formula	symmetry	case	theory	remark	computed band gap Eg [eV]	measured
NbW2MoSe8	Pmm2	+0.75% biaxial strain in the (010) plane	PBE+D3(BJ)	-	0.00	-
antiperovskite Na₃OCl	-	-	PBE+D3	-	2.12	-
ilmenite-type MgGeO₃	-	uniaxial strain ∥ [11-20]: +0.75%	HSE06@PBE	-	6.00	unstrained MgGeO3 (Pbca): optical gap 5.68 eV (polycrystal, 295 K, diffuse reflectance)
NbTaLi₂O₆	#5	-	r²SCAN	-	4.20	-
NiRu₅Ge₃Si₃	#44	+2.4% strain along the [010] axis, no transverse cell relaxation	GGA-PBEsol	-	0.00	-
Mo₂Nb₂Hf₂C₅	#8	+1.6% biaxial (001) strain at constant perpendicular cell length	r²SCAN	-	0.00	-
AlN	-	under 9 GPa pressure	GW (G₀W₀@PBEsol)	-	6.02	AlN (2H, P63mc) at ambient pressure: band gap 6.2 eV (direct)
Cu2ScAlO4	P-3m1	-	HSE	-	3.28	-
Al₅In₂As₇	#119	ε_biax = +3% in the (110) plane	RPBE	-	1.02	-
InGa5N6	R3	+1.6% biaxial strain in the (11-20) plane, other dimensions held	GGA-PBE	-	0.96	-
GaAlNAs	P3m1	-0.75% uniaxial strain along [0001]	GGA-PBE	-	0.00	-
CdCl2	R-3m	+2% biaxial strain in the (0001) plane	PBE+D3	-	3.24	unstrained CdCl2 (R-3m): band gap 6.4 eV (single crystal, near-normal-incidence reflectance)
Cd5Se4Te	Imm2	-	HSE	-	1.31	CdSe0.8Te0.2 (alloy, P63mc): band gap 1.56 eV (film, optical absorption)
ordered Hf₀.₅Zr₀.₅O₂	#115	uniaxial strain ∥ [001]: +0.8%	HSE06@PBE	-	6.30	-
β-MoSi₂	-	uniaxial strain ∥ [1-100]: +0.8%	TPSS	doubtful: the gap is so narrow that the bands may be crossed or inverted	0.07	-
stannite-type SnCdCu₂Te₄	-	-	HSE	-	0.65	-
Al₂YInN₄	#25	with the lattice vectors of InScAl₂N₄	PBE0	-	2.68	-
A15 V3Pb	Pm-3n	-0.8% uniaxial strain along [111]	DFT-LDA	-	0.00	unstrained V3Pb (A15, Pm-3n): band gap 0 eV (a metal, no gap)
CdBaF₄	#166	-	r²SCAN0	-	7.19	-
CdMgPI	#156	-	GW (G₀W₀@PBE)	-	1.13	-
Ir₄HfSc	#216	-	GGA-PBEsol	-	0.00	-
Be₃Cd₃SSe₅	#156	-	PBE+D3	-	0.96	-
AlGaInP₃	#44	-	DFT-LDA	-	1.19	-
GeBi2Te4	-	sheet, +1% uniaxial strain along a shortest lattice vector	GGA-PBE	-	0.28	-
Mg2Cd2SSeTe2	Pmm2	-	HSE06@PBE	-	1.87	-
Ge2SeTe	R-3m	-	HSE06@PBE	-	0.44	-
RhLaO₃	#167	-	HSEsol	-	2.21	RhLaO3 (perovskite, Pnma): band gap 1.6 eV (approximate value)
tetradymite-type Sb2SeTe2	R-3m	+1% biaxial strain in the (0001) plane	HSE	doubtful: the step to a band edge, which was taken from another method's bands, may not hold here	0.00	unstrained Sb2SeTe2 (R-3m): band gap 0.34 eV (296 K, optical transmission)
Zn₃GeO₄	#8	with the lattice vectors of Sn₃GeO₄	r²SCAN+rVV10	doubtful: the gap is so narrow that the bands may be crossed or inverted	0.11	-
CrGeTe3	-	sheet, -1.2% biaxial strain in its plane	GGA-PBEsol	doubtful: the gap is so narrow that the bands may be crossed or inverted	0.02	-
monoclinic ZrLi₂O₃	-	ε_biax = -0.5% in the (001) plane	RPBE	-	3.89	unstrained ZrLi2O3 (C2/c): smallest direct gap 5.5 eV (powder, UV-vis diffuse reflectance)
Pb2ZrTiO6	I4mm	+2.4% uniaxial strain along [001], other dimensions held	LAK	-	2.83	-